G0W0 with spin-orbit coupling predicts that Zn2AlSbSe2 (Imm2) has a calculated band gap of 1.89 eV. HSE predicts that β-lithium nitride (P6_3/mmc) has a calculated band gap of 2.28 eV. Measurements on Li3N (P6/mmm) find a band gap of 2.2 eV (300 K). r2SCAN+rVV10 gives SrInSnBr5 (P2_1/c) a calculated band gap of 3.12 eV. r²SCAN gives SmPdSn (P-62m) (remark: 4f levels left out) a calculated band gap of 0.00 eV. HSE gives CuGaCl4 (I-4) a calculated band gap of 3.90 eV. HSE predicts that ZnSe (Pbam) has a calculated band gap of 2.53 eV. Experiment gives ZnSe (F-43m) a band gap of 2.7 eV (p-type). HSE gives Gd2O3 (R-3m) a calculated band gap of 5.13 eV. Experimentally, Gd2O3 (Ia-3) has a band gap of 5.2 eV. DD-RSH-CAM with spin-orbit coupling predicts that Rb(As4O6)(BF4) (F-43m) has a calculated band gap of 7.44 eV. evGW0 gives CsGaS2-mC16 (C2/c) a calculated band gap of 5.46 eV. HSE gives Sr4Nd4Ga3AlO16 (P1) (remark: 4f levels left out) a calculated band gap of 5.19 eV. r2SCAN+rVV10 gives RaNbO3 (P6_3/mmc) a calculated band gap of 0.19 eV. HSE06+D3 predicts that boron arsenide (R3m) has a calculated band gap of 1.78 eV. As measured, BAs (zincblende, F-43m) has a band gap of 1.83 eV (single crystal, UV-Vis transmission). HSEsol gives Ba12Zn11PdZr2S28 (P1) a calculated band gap of 2.02 eV. HSE predicts that Ba2BiAlO6 (P2_1/m) has a calculated band gap of 2.43 eV. HSE predicts that Pd6Ge2Te (P-62m) has a calculated band gap of 0.00 eV. HSEsol predicts that Al31Bi2Sb15As16 (P1) has a calculated band gap of 0.68 eV. r2SCANh predicts that TlGaO2 (P4_12_12) has a calculated band gap of 3.61 eV. r²SCAN gives PtCuBe4 (F-43m) a calculated band gap of 0.00 eV. HSE gives KScSe2 (P6_3/mmc) a calculated band gap of 2.36 eV. HSE predicts that K2HF (R-3m) has a calculated band gap of 4.73 eV. HSE06 with spin-orbit coupling predicts that B5Se2S3 (R-3m) has a calculated band gap of 2.63 eV. r²SCAN gives Na3Er4Pd24GaO32 (Im-3) (remark: 4f levels left out) a calculated band gap of 0.00 eV. HSE gives SrAs2O6 (P63/mcm) a calculated band gap of 5.57 eV. r2SCAN+U+rVV10 gives TlCu2VO5 (P4mm) a calculated band gap of 1.32 eV. rev-vdW-DF2 predicts that BaH2S4 (P2_1) has a calculated band gap of 1.37 eV. HSE predicts that Ca6Zr7Tc(BO3)14 (P1) has a calculated band gap of 1.50 eV. HSEsol predicts that Cs15NaPd8I16Cl32 (Cm) has a calculated band gap of 1.94 eV. r²SCAN predicts that LaSiAsO6 (P312) has a calculated band gap of 4.88 eV. HSE gives AgCuMgSiTe3Se (Pc) a calculated band gap of 2.02 eV. HSE predicts that LuInF6 (Pmn2_1) has a calculated band gap of 6.97 eV. HSE predicts that CaAlSnN3 (Cc) has a calculated band gap of 3.21 eV. HSE gives Ag2Ge13O24 (Pm) a calculated band gap of 0.00 eV.